Formula  Space group  System  Method  Remark  Result  observed
ω-Ti  -  12 GPa  GFN1-xTB (tight binding)  without LO-TO splitting  highest zone-center phonon 317 cm-1  -
rocksalt NaBr  -  2 GPa  HSE06 hybrid DFT  -  theoretical band gap 5.6 eV  NaBr (Fm-3m) at ambient pressure: band gap = 7.1 eV
WTaNb₂C₄  P4/mmm, No. 123  -  MACE-MPA-0 (machine-learned potential)  -  bulk modulus 369 GPa  -
NaNbS₂  P6₃/mmc, No. 194  uniaxial [0001] strain of -0.5%  DFT (PBEsol)  -  lowest optical phonon at the zone centre (negative if imaginary) 53.87 cm⁻¹; mean lattice thermal conductivity at 300 K 14.18 W/(m K); lattice thermal conductivity across the c axis at 300 K 18.93 W/(m K); lattice thermal conductivity along the c axis at 300 K 4.676 W/(m K); mean lattice thermal conductivity at 300 K with a single isotope of each element 14.25 W/(m K)  -
perovskite KMgF₃  -  -  PET-MAD-S 1.6+D3(BJ) (machine-learned potential)  -  volume 12 Å³/atom  volume = 12.70 Å³/atom (diffraction)
fluorite-type AuGa₂  -  -  DFT (PBE)  -  formation energy -0.2 eV/atom  -
Al₂AsSb  P4̄m2, No. 115  uniaxial [001] strain of -1.2%  DFT (PBEsol)  -  lattice constant a 4.207 Å; lattice constant c 5.855 Å; density 4.017 g/cm³; mean distance to the nearest neighbour 2.532 Å; shortest distance from As to its first shell of neighbours 2.499 Å; longest distance from As to its first shell of neighbours 2.499 Å  -
MoW3  Fm-3m  -  DFT (PBEsol)  -  density of states within about 0.4 eV of the Fermi level 0.511 states/eV per atom; shear modulus (Hill average) 150.2 GPa; Young's modulus (Hill average) 389.0 GPa; highest zone-centre vibration of the computed cell 220.6 cm⁻¹; energy of mixing from Mo and W in the Im-3m structure -4.510 meV/atom; Poisson's ratio (Hill average) 0.295  -